Computed values

formula; symmetry; case; experimental value; theory; remark; result
manganese telluride; I-4m2, no. 119; -; -; LDA; -; magnetic moment 0.00 μB per atom
InGaAl2Se6; R3, no. 146; -; -; MACE-MPA-0+D3(BJ) (machine-learned potential); -; K_0 73 GPa
Cs4LiFeBr8; P4/mmm, no. 123; -; -; GGA-PBEsol; -; highest spin moment of any atom 2.515 Bohr magnetons
MgZnO2; P3m1, no. 156; biaxially strained by +2% in the (0001) plane, cell otherwise fixed; MgZnO2 (alloy, P63mc): band gap = 4.5 eV (film); GW (G0W0 from PBE); -; computed smallest direct gap 3.239 eV
MgZnGe2O6; C2/c, no. 15; at the lattice parameters of MgZnSi2O6; -; HSE; -; computed VBM–CBM gap 4.78 eV
cubic double perovskite Ba2BiTaO6; -; +0.75% strain applied along the [001] axis; -; PET-MAD-S 1.6+D3(BJ) (machine-learned potential); without LO-TO splitting; highest Γ-point phonon frequency 789 cm^-1
AlGaAs2; Pm, no. 6; -; -; GGA-PBEsol; -; orientationally averaged effective hole mass (harmonic average) 0.181 mₑ
InGaAlSb3; P3m1; -; -; PET-MAD-S 1.6 (machine-learned potential); -; "G_VRH 24.00 GPa; E_Hill 61.44 GPa; second-order elastic constant C11 82.23 GPa; second-order elastic constant C12 29.92 GPa; second-order elastic constant C13 25.75 GPa; second-order elastic constant C33 92.19 GPa"